| compound | symmetry | system | method | remark | calculated energy gap [eV] | measured |
|---|---|---|---|---|---|---|
| LaScPd<sub>2</sub>In<sub>2</sub> | P-3m1, No. 164 | - | r2SCAN | - | 0.00 | - |
| NbVRu<sub>4</sub>Zn<sub>2</sub> | P4/mmm, No. 123 | m/n superlattice, m = 1, n = 1 | AM05 | - | 0.00 | - |
| ZrHfO4 | I41/a | - | HSE06 | doubtful: a label or description may not fit the structure that was computed | 5.96 | - |
| ZrPdPtSi2 | I-4m2 | - | BEEF-vdW | - | 0.00 | - |
| TiNiGe | Pnma | - | LDA | - | 0.00 | - |
| ordered Hf<sub>0.5</sub>Ti<sub>0.5</sub>S<sub>2</sub> | P-3m1, No. 164 | m/n superlattice, m = 1, n = 1 | HSE06+D3 | - | 1.16 | - |
| Cu<sub>6</sub>TiIn | Pmm2, No. 25 | m/n superlattice, m = 1, n = 1 | HISS | - | 0.00 | - |
| orthorhombic platinum silicide | Pnma, No. 62 | - | HSE06 | - | 0.00 | band gap 0 eV (B31, a metal, no gap) |
| Ta<sub>3</sub>Fe<sub>2</sub> | I4/mmm, No. 139 | - | HSE06 | - | 0.00 | - |
| TaNbPd | P4/mbm, No. 127 | m/n superlattice, m = 1, n = 1 | WC | - | 0.00 | - |
| Ru3Ir | P63/mmc | - | r2SCAN | - | 0.00 | - |
| MgZnPN3 | Cm | 1 + 1 superlattice | HSE06 | - | 4.28 | - |
| Hf<sub>2</sub>ZrN | Cmmm, No. 65 | - | PBEsol | - | 0.00 | - |
| MnWP<sub>2</sub> | P6<sub>3</sub>/mmc, No. 194 | - | r2SCAN | - | 0.00 | - |
| AlB2-type lutetium diboride | - | - | HSE06 | - | 0.00 | - |
| In<sub>4</sub>Sb | P-3m1, No. 164 | - | HSE06 | - | 0.00 | - |
| Zr4Ag | I4/mmm | - | r2SCAN | - | 0.00 | - |
| alpha-cristobalite GeO2 | P41212 | - | HSE06 | - | 5.55 | GeO2 (rutile, P42/mnm): band gap 4.6 eV |
| ReGaSi | P4/nmm | - | revPBE0 | - | 1.47 | - |
| Rb2AgAuC4 | Pmmm | 1 + 1 superlattice | GW (G0W0@r2SCAN) | - | 3.90 | - |
| Ni3Pd3Cd2 | P-3m1 | 2 + 2 superlattice | r2SCAN | - | 0.00 | - |
| K2Na2PoTe | P4mm | 1 + 1 superlattice | sX-LDA | - | 1.73 | - |
| 2H β-CuCNS | - | - | PBEsol | - | 1.89 | band gap 3.6 eV |
| TiAlB4 | P6/mmm | 2 + 2 superlattice | HLE17 | - | 0.00 | - |